formula	space group	case	method	remark	result	measured
Cu₂NiCo	P6̄m2	Fe_{Ni}, 1 of 9 replaced	PBEsol	doubtful	net spin magnetic moment per cell 18.69 Bohr magnetons	-
FeTlS₂	C2/m	-	r2SCAN+rVV10	not the ground state; doubtful	average volume per atom 21 A^3/atom	volume = 23.69 Å³/atom (diffraction)
GaNi₂Sc₃	P4/mmm	-	r2SCAN	-	average volume per atom 17 A^3/atom	-
OsCo₃V₄	Im3̄m	-	PBEsol	-	magnetization M 0.8 μB per atom	-
L12 Ir₃Ti	Pm3̄m	(311) facet, d_slab = 5.8 Å	vdW-DF-C09	-	electronic density of states near the Fermi level (within about 0.2 eV) 0.976 states/eV per atom	-
Hf₄SSe₇	Pm	-	HISS	-	computed largest energy gap near the Fermi level 1.484 eV; computed E_gap (HOMO-LUMO) 1.484 eV	-
Cu₃Ti₃O	Fd3̄m	Ga_{Cu} (6-fold site), 1 of 12 replaced	PBEsol	-	electronic density of states near the Fermi level (within about 0.4 eV) 0.884 states/eV per atom	-
Sc3Ni2In4	P-6	-	r2SCAN+rVV10+SOC	-	electronic density of states near the Fermi level (within about 0.4 eV) 0.379 states/eV per atom	-